Simulation summary

FeCo2Ga (Fm-3m), +2.4% biaxial strain in (001), no Poisson relaxation by mBEEF => computed band gap 0.0 eV [observed: unstrained FeCo2Ga (Fm-3m): band gap = 0 eV (metallic, no gap)]
BaSr2Ca2Mg (I-4m2) by r²SCAN => average DOS within approximately ±0.4 eV of the Fermi level 1.166 states/eV per atom, maximum phonon frequency at Γ (simulation cell) 179.1 cm^-1, mixing energy relative to BaCa4Mg and BaSr4Mg in the P4/mmm structure 8.108 meV/atom
potassium tetrafluoroaurate (I4/mcm) by DD-RSH-CAM => computed E_g^dir 9.173 eV
PdIn3Zn4 (P4/mmm) by PET-OMAD-S (machine-learned potential) (remark: doubtful: it relaxed to a cell whose proportions differ from the given one's by over 8%) => ΔE_f 0.0 eV/atom
Sc2CS (I-42d) by GGA-PBEsol => electron band mass 0.42 mₑ
Ca2LaNbO6 (C2/m) by r²SCAN => theoretical density 4.742 g/cm³, ⟨d_NN⟩ 2.104 Å, a 9.948 Å, length of lattice vector b 5.891 Å, c-axis lattice parameter 5.798 Å, β (conventional cell) 122.8 degrees
ordered Rb0.5K1.5NaSb (P3m1) by HSE (remark: without LO-TO splitting) => highest Γ-point phonon frequency 149 cm^-1
BaAu2SnS4 (I222) by GGA-PBEsol => electron band mass 0.40 mₑ
ordered AlP0.2As0.8 (I-4) by PBE0 => computed E_g^dir 3.250 eV
LaY3Pd4O10 (Pm), +2.4% biaxial strain in (001), no Poisson relaxation by r²SCAN => computed band gap 1.3 eV
wolframite-type scandium tantalate, -1% uniaxial strain parallel to [010] by r²SCAN+SOC => E_strain 0.644 meV/atom, uniaxial stress σ (positive in tension) -1.773 GPa
ZnInAl3 (Cm) by GGA-PBEsol => average DOS within approximately ±0.2 eV of the Fermi level 0.424 states/eV per atom, Voigt–Reuss–Hill shear modulus 16.16 GPa, modulus of elasticity (Hill average) 44.65 GPa, Poisson's ratio (Voigt–Reuss–Hill average) 0.381, aggregate compressional wave velocity V_P 4.306 km/s, polycrystalline transverse sound velocity 1.885 km/s
RuRh2Al3 (P4/mmm) by PET-OMAD-S (machine-learned potential) => incompressibility 194 GPa
VAl (Cm) by r²SCAN => atomic volume 14 A^3/atom
Ta2Si3C5 (P3m1), under uniaxial strain of -2.25% in the [0001] direction, other dimensions fixed by r²SCAN => ⟨d_NN⟩ 1.919 Å, minimum first-shell distance around Si 1.868 Å, distance from silicon to the furthest atom in its first coordination sphere 1.939 Å
MgNi2Cu3 (P6/mmm) by PET-OMat-S (machine-learned potential) => Voigt–Reuss–Hill shear modulus 61.15 GPa, modulus of elasticity (Hill average) 156.9 GPa, elastic stiffness constant C11 197.5 GPa, elastic stiffness constant C12 80.91 GPa, elastic stiffness constant C13 71.16 GPa, elastic stiffness constant C33 245.0 GPa
CsZnP (P-6m2) by HSE => computed band gap 1.5 eV
SnSiO4 (C2221) by GGA-PBEsol => electron band mass 0.54 mₑ
ordered PbS0.6Se0.4 (R-3m) by SevenNet-l3i5 (machine-learned potential) (remark: without LO-TO splitting) => highest Γ-point phonon frequency 225 cm^-1
Ca5Au2O8 (I4/mmm) by r²SCAN => lowest zone-center optical phonon frequency (negative if imaginary) -75.38 cm^-1
Sc2Si (P4/nmm) by r²SCAN => phonon contribution to the basal-plane electrical resistivity at 300 K 56.27 μΩ cm, ρ_ph(300 K) along c 64.48 μΩ cm, λ_ep 0.225, mean free path l_e of conduction electrons at 300 K 4.527 nm
Cs2KRbS2 (P-4m2) by HSE03+SOC => incompressibility 16 GPa
L12 ZnPt3 (Pm-3m), lattice fixed to that of CoPt3 by r²SCAN => computed band gap 0.0 eV
LuSH (P6_3/mmc) by PET-OMat-S (machine-learned potential) => lowest zone-center optical phonon frequency (negative if imaginary) 88.02 cm^-1